When RuNiCuAl [P4mm, no. 99] is calculated with LAK (remark: doubtful), the mean Fermi velocity is 3.014 10⁵ m/s.

When Al₇P₂As₅ [R3m, no. 160] (-0.5% (0001) biaxial strain) is calculated with LDA, the hole mass (harmonic mean over directions) is 0.263 m_e.

When ReWS₃Se [P3m1, no. 156] is calculated with LDA (VWN), the magnetic moment is 0.07 μB per atom.

When CoTiAl [F4̄3m, no. 216] is calculated with PBEsol, the calculated band gap is 0.00 eV.

When Zn₂Cd₃Sn₃O₈ [C2, no. 5] is calculated with PBEsol, the formation energy is -1.14 eV per atom.

When an ultrathin sheet of CdF₂ is calculated with PBE, the ionization energy is 8.83 eV.

We ran PBE on SrZnOTe [Cmcm] and found that its formation energy is -1.50 eV per atom.

When TaSbO₅ [Pmc2₁, no. 26] is calculated with r2SCAN, the density is 6.631 g/cm³, the mean distance to the nearest neighbour is 1.920 Å, the lattice constant a is 3.826 Å, the lattice constant b is 3.856 Å, the lattice constant c is 12.99 Å and the mean distance from the Sb site to its 5 nearest neighbours is 1.948 Å.

We ran PBEsol on TiMoN2 [P63/mmc] (+2% biaxial strain in the (0001) plane) and found that its volume is 9.9 Å³ per atom.

When 10H-ZnS [P63mc] (+0.8% biaxial strain in the (0001) plane) is calculated with MACE-MPA-0 (machine-learned potential), the energy relative to the unstrained cell is 1.194 meV/atom and the mean in-plane stress, positive in tension is 1.162 GPa.

When LiCaCu₄ [Cmmm, no. 65] is calculated with PBEsol (remark: doubtful: it includes the strain energy of another functional's geometry), the formation energy is -0.07 eV per atom.

We ran rev-vdW-DF2 on Bi2O2Te [R3m] (at 4 GPa) and found that its calculated band gap is 0.19 eV.

When Na₄SnO₃ [Cc, no. 9] is calculated with WC (remark: doubtful: it includes the strain energy of another functional's geometry), the formation energy is -1.40 eV per atom.

We ran PBEsol on Ru₂Ni [P4/nmm, no. 129] (-2% (100) biaxial strain) and found that its volume is 12.1 Å³ per atom.

We ran PBE on Co₂PtCu₄ [R3m, no. 160] (remark: doubtful: it includes the strain energy of another functional's geometry) and found that its formation energy is 0.09 eV per atom.

We ran PBE on ordered KI₀.₇₅Cl₀.₂₅ [Pm3̄m, no. 221] and found that its density is 2.761 g/cm³, its mean distance to the nearest neighbour is 3.505 Å, its lattice constant a is 7.010 Å and its mean distance from the K site to its 6 nearest neighbours is 3.505 Å.

When TaAg [P4/nmm, no. 129] (in the unit cell of ZrAg) is calculated with AM05, the density of states within about 0.2 eV of the Fermi level is 0.872 states/eV per atom and the mean Fermi velocity is 3.986 10⁵ m/s.

We ran PBE on KAgH₂O₂ [Amm2, no. 38] (at a pressure of 6 GPa) (remark: doubtful: the gap is so narrow that the bands may be crossed or inverted) and found that its calculated band gap is 0.04 eV.

When an ultrathin sheet of SnMgO₂ (uniaxially strained by +1.5% along a shortest lattice vector) is calculated with PBE, the energy relative to the unstrained cell is 0.734 meV/atom and the uniaxial stress, positive in tension is 0.441 N/m.

We ran PBE on ordered Pb₄CdS₂.₅Te₂.₅ [Cm, no. 8] (-2% [100] uniaxial strain) and found that its longest distance from Cd to its first shell of neighbours is 2.931 Å and its mean transverse strain is 0.320 %.

We ran LDA on CuGeO₂ [P4/nmm, no. 129] and found that its volume is 12.5 Å³ per atom.

We ran PET-OMat-S+D3(BJ) (machine-learned potential) on ordered In₀.₇₅Ga₀.₂₅Te₀.₂₅Se₀.₇₅ [P3m1, no. 156] and found that its elastic constant C44 is 8.80 GPa and its Poisson's ratio (Hill average) is 0.283.

We ran EAM (force field) on 2H-Au and found that its volume is 17.0 Å³ per atom. Measurements on it find a volume of 17.77 Å³/atom (diffraction).

When Ba₂TiMnO₆ [Fm3̄m, no. 225] is calculated with r2SCAN (remark: not the ground state; doubtful: it includes the strain energy of another functional's geometry), the formation energy is -2.98 eV per atom.

When ordered GaP₀.₇₅As₀.₂₅ [Amm2, no. 38] is calculated with MACE-MPA-0+D3(BJ) (machine-learned potential), the shear modulus (Hill average) is 41.12 GPa, the Young's modulus (Hill average) is 105.9 GPa, the Poisson's ratio (Hill average) is 0.288, the Vickers hardness (empirical estimate) is 6.209 GPa, the longitudinal speed of sound in a polycrystal is 5.573 km/s and the transverse speed of sound in a polycrystal is 3.042 km/s.

When GaTe [R3m] is calculated with r2SCAN+D3(BJ), the volume is 30.4 Å³ per atom. When GaTe (C2/m) is measured, the volume is 29.94 Å³/atom (diffraction).

We ran vdW-DF-cx on MgI2 [P63/mmc] and found that its calculated band gap is 1.06 eV.

We ran PBE+D3(BJ) on KI3 [I4/mmm] and found that its formation energy is -0.97 eV per atom. In experiments on KI3 (phase not stated), the formation enthalpy is -328 kJ/mol (298 K).

We ran revPBE+D3(BJ) on CaGe2O5 [P-1] and found that its electron effective mass is 0.34 electron masses.

When Cr3MnS4 [P2/m] is calculated with LDA (remark: not the ground state; doubtful: it includes the strain energy of another functional's geometry), the formation energy is -0.55 eV per atom.

When PbSnO₃ [Amm2, no. 38] is calculated with TPSS (remark: doubtful: it includes the strain energy of another functional's geometry), the formation energy is -1.52 eV per atom.

We ran MACE-MPA-0 (machine-learned potential) on TiNiSi2 [Pmn21] and found that its formation energy is -0.57 eV per atom.